* CuAu-ordered copper indium sulfide (P4̄m2, #115): r2SCAN+rVV10 bulk modulus 78 GPa [experiment: CuInS2 (I-42d): bulk modulus 75 GPa]